ordered ZrSe₁.₅S₀.₅ (Cm) by SevenNet-l3i5+D3(BJ) (machine-learned potential) → average volume per atom 24 A^3/atom
Cd3S2Se (Imm2) by revPBE+D3 → Debye temperature from elastic wave velocities 175.1 K
ordered YSc₀.₅Al₀.₅N₂ (P2/m) by HSE03 → calculated electronic band gap 1.0 eV
4H-Cu (P63/mmc) by AM05 → average volume per atom 11 A^3/atom; vs experiment: Cu (Fm-3m): volume = 11.81 Å³/atom (diffraction)
Cd3Hg2S2Te3 (Cm), -3% biaxial strain in the (001) plane by DFT-HSE06 (remark: doubtful: it includes the strain energy of another functional's geometry) → energy relative to the unstrained structure 26.18 meV atom⁻¹
GeBi3SbSe7 (P3m1) by DFT-r2SCAN → electron effective mass m* 0.16 m0
CoPbH3 (Cmcm), at 4 GPa by r²SCAN+rVV10 → mean density of states in a window of roughly ±0.2 eV centred on EF 0.386 states/eV per atom
La2MnAlO6 (P4/mmm) by PET-OMat-S (machine-learned potential) → shear modulus (VRH average) 82.17 GPa, isotropic Young's modulus in the Voigt–Reuss–Hill (VRH) scheme 211.1 GPa, elastic stiffness c11 289.2 GPa, elastic stiffness c12 111.8 GPa, elastic stiffness c13 130.5 GPa, elastic stiffness c33 180.8 GPa